Simulation summary

compound	symmetry	case	method	remark	result	expt.
C5H4N2Se2	No. 11	-	PET-MAD-S 1.6+D3(BJ) (machine-learned potential)	-	ΔEf 0.10 eV/atom	-
V2Pt3S4Se6	No. 156	+1.5% biaxial strain in the (0001) plane, other dimensions held	HSE06+D3(BJ)	-	calculated band gap 0.00 eV	-
CaMg	Pm-3m	-	PBEsol	-	B0 27 GPa	-
Rb2LaBiS4	No. 10	at 1 GPa	PBEsol	-	average volume per atom 28.2 Å^3/atom	-
AlCo3Ag	No. 160	-	r²SCAN	-	net magnetic moment μ 0.98 Bohr magnetons per atom	-
ordered SrTa0.5Nb0.5NO2	No. 103	at 2.5 GPa	SevenNet-0 (machine-learned potential)	-	average volume per atom 13.3 Å^3/atom	-
MnMoIr6	No. 187	spins parallel	rev-vdW-DF2	-	largest on-site spin moment 2.571 μ_B	-
magnesium telluride (MgTe)	No. 225	-0.5% uniaxial strain along [001]	HSE06	-	mass density 4.866 g/cc; mean nearest-neighbour distance 2.947 Å; smallest first-neighbour distance of tellurium 2.947 Å; longest Te–neighbour distance in the first coordination sphere 2.966 Å; strain averaged over the two transverse directions 0.114 %	unstrained MgTe (hexagonal, P63mc): density = 3.86 g/cm³
RuTiTaO6	No. 102	-0.5% biaxial strain in the (001) plane	HSE06	-	calculated band gap 1.70 eV	-
NiRu3Co2	No. 38	-	r²SCAN	-	net magnetic moment μ 0.65 Bohr magnetons per atom	-
Fe4B3	No. 15	-	PBEsol	-	smallest first-neighbour distance of boron 1.816 Å; longest B–neighbour distance in the first coordination sphere 2.344 Å	-
PbCoS2	P4/nmm	spins ferromagnetic	GAM	doubtful: it includes the strain energy of another functional's geometry	ΔEf 0.05 eV/atom	-
dicalcium stannate (Ca2SnO4)	No. 55	-	WC	-	calculated band gap 2.83 eV	band gap = 5.05 eV
Ti3S2Te4	P3m1	-	r2SCAN+D3(BJ)	-	average volume per atom 24.5 Å^3/atom	-
ordered ZrIrSi0.75Ge0.25	No. 6	-	rev-vdW-DF2	-	D(E) averaged from about 0.4 eV below to about 0.4 eV above EF 0.534 states/eV per atom	-
Ca2SnPbAsP	No. 99	+3% biaxial strain in the (001) plane, other dimensions held	SCAN+rVV10	-	D(E) averaged from about 0.2 eV below to about 0.2 eV above EF 0.253 states/eV per atom	-
anatase (titania)	-	-	rev-vdW-DF2	-	average volume per atom 11.5 Å^3/atom	volume = 11.37 Å³/atom (298 K, diffraction)
indium(III) antimonide (InSb)	No. 166	-	r²SCAN	-	D(E) averaged from about 0.2 eV below to about 0.2 eV above EF 0.607 states/eV per atom; mean Fermi velocity ⟨vF⟩ 9.782 10⁵ m/s	-
MnFe4Pd2Ni	No. 123	-1.2% uniaxial strain along [100]	PET-OMat-S (machine-learned potential)	-	strain energy 1.715 meV/atom; σ (uniaxial, tension positive) -3.744 GPa	-
ZrSnS2Se2	No. 164	-	PET-OMat-S+D3(BJ) (machine-learned potential)	-	B0 39 GPa	-
MgTiRh4Zn2	No. 123	-	PET-OMAD-S (machine-learned potential)	-	single-crystal elastic constant C44 98.70 GPa; Poisson's ratio (Voigt–Reuss–Hill average) 0.305; speed of sound (longitudinal, polycrystalline) 5.452 km/s; shear sound speed (polycrystalline) 2.889 km/s; elastic Debye temperature θD 402.2 K	-
Hg7Se5Te2	R3m	+0.75% biaxial strain in the (0001) plane	PET-OMAD-S+D3(BJ) (machine-learned potential)	-	strain energy 0.784 meV/atom; average in-plane stress (σxx + σyy)/2 (tensile > 0) 0.564 GPa	-
Sc2FeAl4Ga2	I4/mmm	-	HSE06	-	ΔEf -0.35 eV/atom	-
RbAlSe2O8	P-3m1	at 8 GPa	SevenNet-l3i5 (machine-learned potential)	-	average volume per atom 13.9 Å^3/atom	-
YAgCuIn	No. 216	-	vdW-DF3-opt1	-	lowest optical phonon frequency at Γ (imaginary shown as negative) 97.77 cm⁻¹	-
PdZrF6	I4/m	on the lattice of CuZrF6	PBEsol+DMFT	-	maximum dynamically screened moment of a d shell in the paramagnetic state 1.834 μ_B; largest instantaneous d-shell moment m_inst 1.878 μ_B	-
MgScTa	I4mm	-	MACE-MPA-0 (machine-learned potential)	-	G_Hill 21.64 GPa; aggregate Young's modulus Y (VRH) 58.47 GPa; single-crystal elastic constant C11 163.8 GPa; single-crystal elastic constant C12 14.64 GPa; single-crystal elastic constant C13 42.77 GPa; single-crystal elastic constant C33 80.00 GPa	-
Ag3Al5	Cm	+1% biaxial strain in the (001) plane	optPBE-vdW	-	D(E) averaged from about 0.2 eV below to about 0.2 eV above EF 0.281 states/eV per atom	-
Pb5SnSe6	No. 164	+3% uniaxial strain along [0001]	SG4	-	strain energy 3.582 meV/atom; σ (uniaxial, tension positive) 1.423 GPa	-
EuHg	No. 221	-	PBEsol	-	B0 45 GPa	-
HfNi2Si2	No. 139	-1.5% uniaxial strain along [100]	vdW-DF2	-	D(E) averaged from about 0.2 eV below to about 0.2 eV above EF 0.549 states/eV per atom; strain energy 1.482 meV/atom; σ (uniaxial, tension positive) -2.054 GPa	-
C6H4N2Se	P21/c	at 6 GPa	r2SCAN+D3(BJ)	doubtful: two programs disagree under rVV10	orientationally averaged effective hole mass (harmonic average) 2.880 m_0	-